Calculations on fcc aluminum (at p = 16 GPa) with DFT (PBEsol) yield a mean atomic volume of 14.0 Å³/atom. As measured, Al (Fm-3m) at ambient pressure has a volume of 16.41 Å³/atom (diffraction).
Calculations on SrSe in Fm-3m (+2.4% shear strain between [001] and [110]) with DFT (LDA) yield a harmonic average of the effective mass of holes over crystal directions of 0.379 m0, a strain energy Es of 1.136 meV per atom and a shear stress τ of 0.529 GPa.
Calculations on orthorhombic CdHgMg2Se4 in Pmm2 with RPBE yield an electron effective mass m* of 0.12 m0.
Calculations on orthorhombic Ag9InSnBi in Amm2 (ε_[100] = +1.5%, uniaxial) with DFT (PBE) yield a DOS near EF (about ±0.4 eV) of 0.282 states/eV per atom.